Calculated properties

[GGA-PBE] dineodymium tritelluride (Nd₂Te₃) [#62]: cell parameter a = 12.370 angstrom, b lattice parameter = 4.436 angstrom, lattice constant c = 12.025 angstrom; vs experiment: a = 12.186, b = 4.387, c = 11.869 Å (153 K, diffraction, on the paper's own axes)
[PBE0] CrF3 [R-3c]: theoretical electronic band gap = 6.02 eV
[r²SCAN+rVV10, with HSE06's ε∞] magnesium ferrite (MgFe₂O₄) [#74]: static εr = 15.7; vs experiment: MgFe2O4 (Fd-3m): static permittivity 8.53 (ceramic, at 6.6 cm wavelength, sintered 1200 C, slowly cooled)
[GGA-PBEsol] hexagonal perovskite Ba₅O₁₅Ta₄: cell parameter a = 5.765 angstrom, lattice constant c = 11.770 angstrom; vs experiment: a = 5.789, c = 11.82 Å (298 K, powder X-ray diffraction)
[RPBE] H3PO4 [P21/c] (remark: it relaxed far from the starting structure): theoretical direct gap Eg^dir = 5.85 eV
[LDA] Heusler GaMnRu₂ (remark: in its own antiferromagnetic order): net magnetization = 0.00 μB/atom
[r²SCAN] CoFe2O4 [Imma]: cell parameter a = 5.903 angstrom, b lattice parameter = 5.867 angstrom, lattice constant c = 8.365 angstrom
[PBE0] Ga4SnS7 [Pc]: theoretical direct gap Eg^dir = 4.09 eV; vs experiment: band gap 3.1 eV
[BEEF-vdW] Ni3Si [Pm-3m]: net magnetization = 0.00 μB/atom
[B3LYP] chromium gallium carbide (Cr₂GaC) [#194] (remark: in its own antiferromagnetic order): net magnetization = 0.00 μB/atom
[RPBE] kagome metal Bi₅CsTi₃: ΔHf = -0.31 eV atom⁻¹
[HSE] barium nickel tetrafluoride (BaNiF₄) [#36], geometry: r2SCAN-rVV10 (remark: on the structure from r²SCAN+rVV10, of the electrons alone, at long wavelengths): index of refraction (n) = 1.56, birefringence Δn = 0.0386
[HSEsol] orthoferrite YbFeO3 [Pnma]: ΔHf = -2.66 eV atom⁻¹
[r²SCAN+D4] alpha-MoO3 [Pnma]: ΔHf = -2.07 eV atom⁻¹; vs experiment: formation enthalpy -745 kJ/mol (orthorhombic, 298 K)
[HSE06+D3] Rh-V-Sn compound Rh₂VSn [#139]: ΔHf = -0.84 eV atom⁻¹
[PET-MAD, harmonic, on a structure that the potential relaxed and DFT didn't] common salt (NaCl) (remark: without LO-TO splitting): highest Γ-point phonon frequency = 173 cm⁻¹; vs experiment: NaCl (Fm-3m): highest zone-centre phonon 164 cm⁻¹ (film, far-infrared transmission)
[HSE] GdVO4 [I41/amd]: bulk elastic modulus = 130 GPa; vs experiment: bulk modulus 114.6 GPa (powder, ultrasonic measurements)
[revPBE+D3] cadmium selenochromite spinel (remark: D3 may have made this false): ΔHf = -0.64 eV atom⁻¹
[r²SCAN+D3] alpha-dibismuth tritelluride: highest Γ phonon frequency (with NAC) = 146 cm⁻¹
[r²SCAN] Fe2GeO4 [Fd-3m]: cell parameter a = 8.387 angstrom; vs experiment: a = 8.411 Å (spinel)
[HSE] beryllium aluminium silicate (Be₃Al₂Si₆O₁₈) [#192]: single-crystal elastic constant C33 = 290 GPa, single-crystal elastic constant C44 = 65.6 GPa, single-crystal elastic constant C66 = 89.6 GPa; vs experiment: C33 257 GPa (beryl), C44 66.1 GPa (hexagonal, single crystal, 298 K), C66 91 GPa (beryl, single crystal, adiabatic)
[HSEsol] GdScO3 [Pnma]: theoretical electronic band gap = 6.21 eV
[r²SCAN+D3, Reuss's bound, as under hydrostatic pressure] smithsonite (ZnCO3) [R-3c]: bulk elastic modulus = 135 GPa; vs experiment: bulk modulus 124 GPa
[revPBE+D3] chalcopyrite zinc silicon diphosphide: bulk elastic modulus = 97 GPa; vs experiment: bulk modulus 97.5 GPa (powder)